- Mg2TiGeO6 (space group R3), N substituting for O (site 2 of 2), 1 in 24: DFT (PBE) total magnetic moment per cell 1 Bohr magnetons, max. atomic spin moment m_s 0.554 Bohr magnetons
- Hf3CN2 (space group No. 11): r2SCAN meta-GGA a 5.584 angstrom, cell length b 3.221 angstrom, c 7.881 angstrom
- Ba3Zr2HfO9 (space group P-3m1), In substituting for Ba (site 2 of 2), 1 in 6: DFT (PBE) energy of substitution 5.24 eV
- AgCoAl intermetallic (space group No. 107), (110) facet, 6.1 Å film: r2SCAN meta-GGA density of states N(E) averaged over approximately E_F ± 0.2 eV 0.660 states/eV per atom
- (10-10)-oriented NiAs-type chromium antimonide surface (space group No. 194), 10.3 Å film: WC net spin moment 1.46 μB per atom
- TiO2 (space group Fd-3m), Cl substituting for O, 1 in 16: PBE+U total magnetic moment per cell 1 Bohr magnetons, max. atomic spin moment m_s 0.385 Bohr magnetons
- hafnium niobium tantalum silicide HfNbTa6Si8 (space group No. 38): DFT-LDA density of states N(E) averaged over approximately E_F ± 0.4 eV 0.440 states/eV per atom
- hafnium cobalt nickel silicide HfCoNiSi2 (space group No. 119), (100) facet, 5.5 Å film: DFT (PBE) (remark: doubtful: it includes the strain energy of another functional's geometry) surface formation energy 2.49 J m-2
- (010)-oriented ordered In0.5Ga0.25Al0.25As0.75P0.25 surface (space group No. 8), 4.1 Å film: PBE0@PBE theoretical lowest direct bandgap 3.230 eV
- galena (PbS) (space group Fm-3m), (001) surface, 9.0 Å film: r2SCAN meta-GGA surface formation energy 0.30 J m-2
- ScIn3AlN5 (space group R3m), neutral N vacancy (site 2 of 5), 30-atom cell, from the pure elements: SevenNet-l3i5 (machine-learned potential) E_f 1.70 eV
- ordered In0.4Ga0.2Al0.4As (space group No. 8): PET-MAD-S 1.6 (machine-learned potential) E_f -0.48 eV/atom
- Hf3Co2Ge3 (space group Cmcm), (001) surface, 19.7 Å film: DFT (PBEsol) density of states N(E) averaged over approximately E_F ± 0.2 eV 0.709 states/eV per atom
- titanium nickel silicide TiNiSi (space group No. 129), (001) facet, 18.6 Å film: DFT (PBEsol) (remark: doubtful: it includes the strain energy of another functional's geometry) surface formation energy 1.97 J m-2
- Mo3Se2S4, 2D form: PET-OMat-S (machine-learned potential) (remark: doubtful: the cell and its end members may not have kept one structure) mixing energy relative to isostructural MoSe2 and MoS2 sheets -3.040 meV per atom
- ordered Hf0.25Zr0.25Ti0.5N (space group No. 139), Pb dopant on a Hf site (Pb(Hf)), 1 in 4: PET-MAD-S 1.6 (machine-learned potential) energy of substitution 8.13 eV
- ordered LiInSe0.5S1.5 (space group No. 5), neutral Se vacancy (V(Se)), 48-atom cell, from the pure elements: rev-vdW-DF2 (remark: doubtful: it includes the strain energy of another functional's geometry) E_f 1.88 eV
- 4H-tin disulfide (space group No. 186): HSE06 hybrid DFT theoretical band-gap energy 2.13 eV; vs lab value: band gap = 2.22 eV (4-layer polytype, optical absorption)
- B6P (boron subphosphide) (space group No. 166), (0001) facet, 7.9 Å film: DFT (PBE) VBM depth below vacuum 5.52 eV
- SrMg3 intermetallic (space group No. 194): PBE+D3(BJ) (remark: doubtful) density of states N(E) averaged over approximately E_F ± 0.4 eV 0.681 states/eV per atom
- (11-20)-oriented wurtzite zinc sulfide surface, 3.8 Å film: DFT (PBE) conduction band minimum below the vacuum level 3.20 eV; vs lab value: ZnS (zincblende, F-43m): electron affinity = 3.9 eV
- InAl2As3 (space group I-4m2), (100) surface, 8.2 Å film: PBE0@PBE conduction band minimum below the vacuum level 3.55 eV
- WMoS2Se2 (space group P-3m1), Nb substituting for W, 1 in 6: PBE+D3(BJ) (remark: doubtful) total magnetic moment per cell 0.326 Bohr magnetons, max. atomic spin moment m_s 0.061 Bohr magnetons
- alpha-GeTe (space group R3m), (11-20) surface, 10.6 Å film: MS2 theoretical band-gap energy 0.69 eV; vs lab value: bulk GeTe (R3m): optical gap = 0.5 eV